{"compound": "hcp silver", "method": "PET-OMat-S (machine-learned potential)", "average volume per atom [A^3/atom]": 17.9, "expt.": "volume 17.81 Å³/atom (diffraction)"}
{"compound": "HfZrTiN2", "space_group": "R3m, No. 160", "method": "r2SCAN", "mass per unit volume [g/cc]": 8.684, "mean nearest-neighbour (NN) spacing [angstrom]": 2.211, "cell length a [angstrom]": 3.171, "length of lattice vector c [angstrom]": 22.77, "average of the 3 shortest interatomic distances from the Ti site [angstrom]": 2.148}